First-principles data

We ran PW91 on alpha-cristobalite SiO2 [P41212] (-1% uniaxial strain along [001]) and found that its calculated smallest direct gap is 5.592 eV. Measurements on unstrained SiO2 (P42/mnm) find an optical gap of 8.75 eV (single crystal, 290 K, optical absorption threshold).
When trigonal selenium (biaxial ε∥ = -2.4%, (0001) plane) is calculated with optB88-vdW, the calculated smallest direct gap is 0.314 eV. As measured, unstrained Se (P3221) has a smallest direct gap of 1.95 eV (at an unstated temperature).
When HfTiSnSiO8 [I-4m2] is calculated with PBE, the calculated smallest direct gap is 2.801 eV.
When cubic barium zirconate (initially P4mm) is calculated with HSE06@PBE, the calculated smallest direct gap is 5.305 eV. In the lab, BaZrO3 (Pm-3m) shows a smallest direct gap of 4.89 eV (cubic perovskite, UV-visible transmittance).
We ran HSE03 on HfZrTiSiO8 [I-4m2] (biaxial ε∥ = +1%, (110) plane) and found that its calculated smallest direct gap is 5.010 eV.
When HfSiO4 (hafnium silicate) [P-6m2] is calculated with GW (G₀W₀@PBE), the calculated smallest direct gap is 7.066 eV.
When a free-standing 2D crystal of WMoS4 (+1% in-plane biaxial strain) is calculated with PBE, the calculated smallest direct gap is 1.605 eV.
When Ca2ZnN2 [I4/mmm] (biaxial ε∥ = +0.8%, (001) plane) is calculated with HSE06@PBE, the calculated smallest direct gap is 2.052 eV. As measured, unstrained Ca2ZnN2 (crystalline Ca2ZnN2, I4/mmm) has a smallest direct gap of 1.9 eV (powder).
When Sr2MgB2O6 [C2/m] (biaxial ε∥ = -0.75%, (010) plane) is calculated with WC, the calculated smallest direct gap is 4.559 eV. Experiment gives unstrained Sr2MgB2O6 (C2/m) an optical gap of 7.21 eV (single crystal, UV cut-off edge in transmission).
We ran PBE on NaAsSSe [R3m] (on the lattice of NaSbSSe) and found that its calculated smallest direct gap is 1.313 eV.
When Cu2ZnSnS3Se [P1] (uniaxial [010] strain of +3.6%) is calculated with PBE0, the calculated smallest direct gap is 1.821 eV.
We ran HSE06 on Mo2STe3 [Imm2] (biaxial ε∥ = +0.5%, (010) plane) and found that its calculated smallest direct gap is 0.924 eV.
When LaYAl2O6 [I-42m] (biaxial ε∥ = -0.8%, (001) plane) is calculated with PBE, the calculated smallest direct gap is 3.638 eV.
We ran rVV10 on GeBiSbTe4 [R3m] (+1.6% biaxial strain in the (0001) plane, other dimensions held) (remark: doubtful: the gap is so narrow that the bands may be crossed or inverted) and found that its calculated smallest direct gap is 0.158 eV. Experimentally, unstrained GeBiSbTe4 (trigonal, R-3m) has a band gap of 0.2 eV.
When BaSc2Si2 [P4mm] is calculated with HSE06, the calculated smallest direct gap is 1.309 eV.
When Sn3SiC4 [P-43m] (+1.5% biaxial strain in the (001) plane) is calculated with GW (G₀W₀@PBEsol), the calculated smallest direct gap is 2.091 eV.
We ran HSEsol on TiSn2S5Se [P3m1] (remark: doubtful: the step to a band edge, which was taken from another method's bands, may not hold here) and found that its calculated smallest direct gap is 0.907 eV.
We ran revPBE on PbNaAgSnSe4 [C2] (at 2 gigapascals) and found that its calculated smallest direct gap is 1.114 eV.
We ran rev-vdW-DF2 on AlBN2 [Aem2] and found that its calculated smallest direct gap is 3.299 eV.
We ran PBE on HfSiC2 [P63mc] and found that its calculated smallest direct gap is 1.123 eV.
When a free-standing 2D crystal of Mo2S3Se (+1.2% in-plane biaxial strain) is calculated with HSE06@PBE, the calculated smallest direct gap is 1.918 eV.
We ran HSE03 on SnGeO4 [Cmmm] (biaxially strained by +3% in the (001) plane, cell otherwise fixed) and found that its calculated smallest direct gap is 2.017 eV.
We ran PBEsol on cassiterite (tin dioxide) (biaxially strained by +3% in the (001) plane, cell otherwise fixed) and found that its calculated smallest direct gap is 0.443 eV. Experimentally, unstrained SnO2 (P42/mnm) has a band gap of 3.6 eV (300 K, optical).
When In4BrClI2 [Cm] (at 0.5 gigapascals) is calculated with HSE06, the calculated smallest direct gap is 1.336 eV.